Compound, Space group, Case, Theory, Remark, Result, observed
CaMg2Ag3 intermetallic, P4/mmm, -, r2SCAN, -, density 5.613 g/cm^3; average nearest-neighbor distance 2.917 Å; a-axis lattice constant 3.431 Å; lattice parameter c 10.36 Å; mean first-shell distance ⟨R⟩ for the Ag site 3.130 Å, -
Mg3S2Se, Cc, -, HSE06, -, S–neighbour distance averaged over the 4 closest atoms 2.459 Å, -
ordered Sn0.2Si0.8C, P3m1, -, TPSSh, -, computed smallest valence-to-conduction band gap at the same k-point 2.815 eV, -
Cd4MgS4Se, R3m, -, SG4, -, V/N 25 Å^3/atom, -
Si4GeSn3, P2, -, HSE12s, doubtful, computed band gap 0.2 eV, -
HfFeIrTl intermetallic, F-43m, -, PBEsol, -, V/N 16 Å^3/atom, -
Al6C3Te2S, C2, -, PET-OMat-S (machine-learned potential), -, ΔE_f -0.2 eV/atom, -
NbGa, Cmcm, -, r2SCAN, -, lowest Γ-point phonon frequency excluding acoustic modes (imaginary reported as negative) 97.09 cm⁻¹, -
Fe3Ge, Fm-3m, +3% biaxial strain in the (110) plane, WC, -, density of states N(E) averaged over approximately E_F ± 0.2 eV 0.901 states/eV per atom; average Fermi velocity 2.994 10⁵ m/s; spin polarization near the Fermi level -24.28 %; maximum atom-resolved spin moment 2.562 Bohr magnetons, "unstrained Fe3Ge (Pm-3m): ordered moment = 2.2 μB (for Fe, by magnetisation measurements)"
CaScCu2Al2 intermetallic, P-3m1, -, SevenNet-0 (machine-learned potential), -, B_0 60 GPa, -
SrPb4 intermetallic, I4/mmm, -, PET-MAD-S 1.6 (machine-learned potential), -, single-crystal elastic constant C11 31.66 GPa; single-crystal elastic constant C12 32.88 GPa; single-crystal elastic constant C13 29.19 GPa; single-crystal elastic constant C33 63.13 GPa; single-crystal elastic constant C44 1.76 GPa, -
BrF3, Cmc2_1, -, MACE-MPA-0+D3(BJ) (machine-learned potential), doubtful: it relaxed to a cell whose proportions differ from the given one's by over 8%; without LO-TO splitting, highest-frequency Γ mode without LO–TO splitting 593 cm⁻¹, -
Zn3CdSeS2Te, Cm, -, Stillinger-Weber (force field), -, transverse acoustic velocity v_T in polycrystalline form 2.653 km/s; θ_D from elastic constants 305.5 K, -
ordered Ba0.5Sr0.5Te, R3m, -, MGGAC, -, computed band gap 2.5 eV, -
vanadium nitride (V3N2), R-3c, -, LDA, -, ΔE_f -1.4 eV/atom, -
HfTiZnIn intermetallic, P4mm, -, r2SCAN, -, ΔE_f -0.2 eV/atom, -
Ir3In, Pm-3m, -, r2SCAN+SOC, doubtful, average Fermi velocity 2.941 10⁵ m/s, -
manganese selenide (MnSe2), P6_3/mmc, -, PBEsol, not the ground state, net magnetization 1.0 Bohr magnetons per atom, "MnSe2 (P-3m1): saturation moment per atom = 1.3 μB (monolayer, film, approximate, MBE-grown on GaSe-seeded GaAs)"
ordered Mg0.5Zn0.5O, P3m1, "m/n superlattice, m = 3, n = 3", r2SCAN, -, density 4.271 g/cm^3; average nearest-neighbor distance 1.971 Å; a-axis lattice constant 3.259 Å; lattice parameter c 15.43 Å; Zn–neighbour distance averaged over the 4 closest atoms 1.980 Å; Mg–neighbour distance averaged over the 4 closest atoms 1.969 Å, -
Ba3SrO4, Pm-3m, -, HSE06, -, computed smallest valence-to-conduction band gap at the same k-point 3.458 eV, -
calcium oxide (CaO), P6_3/mmc, -, DD-PBE0, -, computed smallest valence-to-conduction band gap at the same k-point 6.154 eV, "CaO (Fm-3m): smallest direct gap = 7.08 eV (assigned to Γ though others put the least direct gap at X, at an unstated temperature)"
ZrGaAl2 intermetallic, I4/mmm, -, HSE06, -, density of states N(E) averaged over approximately E_F ± 0.2 eV 0.257 states/eV per atom; average Fermi velocity 8.062 10⁵ m/s; G_H 88.51 GPa; VRH-averaged elastic modulus E 209.4 GPa; single-crystal elastic constant C11 198.6 GPa; single-crystal elastic constant C12 100.8 GPa, -
SrScIn intermetallic, P4/nmm, -, PET-OMAD-S (machine-learned potential), -, single-crystal elastic constant C44 15.73 GPa; ν_H 0.276; longitudinal wave velocity of the polycrystalline aggregate 3.605 km/s; transverse acoustic velocity v_T in polycrystalline form 2.004 km/s; θ_D from elastic constants 211.5 K, -
MgGa2GeN4, I-42m, -, r2SCAN+rVV10, -, V/N 11 Å^3/atom, -